DFT results

According to GGA-PBEsol, HfO$_8$V$_2$Zr [C222, no. 21] has a volume of 12 Å³/atom.
According to GGA-PBE, InN$_4$Sc$_3$ [Cmmm, no. 65] has a volume of 12 Å³/atom.
At the WC level, TiMoCu [F-43m] shows a volume of 17 Å³/atom.
According to GGA-PBE, rock-salt NbC [Fm-3m] has a volume of 11 Å³/atom. In the lab, it shows a volume of 11.16 Å³/atom (diffraction).
At the GFN1-xTB (tight binding) level, AlAs$_4$BIn$_2$ [P3m1, no. 156] shows a volume of 22 Å³/atom.
At the GGA-PBEsol level, yttrium hafnate pyrochlore ((001) plane strained biaxially by -1%) shows a volume of 13 Å³/atom.
At the vdW-DF-C09 level, Co$_3$LiO$_6$ [C2/m, no. 12] shows a volume of 10 Å³/atom.
According to GGA-PBE, PtPd3Ge4 [Pm] (-2% biaxial strain in the (001) plane) has a volume of 17 Å³/atom.
At the GGA-PBEsol level, CTeZn$_3$ [P3m1, no. 156] shows a volume of 16 Å³/atom.
At the PET-OMat-S (machine-learned potential) level, Cu$_4$Ni [R$\bar{3}$m, no. 166] (uniaxial [0001] strain of +1.2%) shows a volume of 12 Å³/atom.
At the PET-OMAD-S (machine-learned potential) level, HfZrO4 [Pc] shows a volume of 11 Å³/atom.
At the AM05 level, wurtzite InN [P63mc] shows a volume of 16 Å³/atom. In the lab, it shows a volume of 15.39 Å³/atom (diffraction).
According to PBE+U, GdCu10P4 [C2/m] has a volume of 14 Å³/atom.
According to GGA-PBEsol, Al$_4$AsP$_3$ [Pm, no. 6] ((100) plane strained biaxially by +0.75%) has a volume of 21 Å³/atom.
According to GGA-PBEsol, α-tin has a volume of 35 Å³/atom. Experimentally, it has a volume of 34.19 Å³/atom (diffraction).
At the PBE+D3(BJ) level, Cl$_8$HfSn [P2, no. 3] shows a volume of 27 Å³/atom.